Crystal & Symmetry & System & lab value & Functional & Calculated band gap [eV] \\
\hline
Li2TiTeO6 & R3 & - & Li2TiTeO6 (Pnn2): band gap 3.67 eV & DFT (PBEsol) & 2.31 \\
WCrGe2Si2 & Amm2 & +2% isotropic strain within the (001) plane & - & DFT (PBE) & 0.00 \\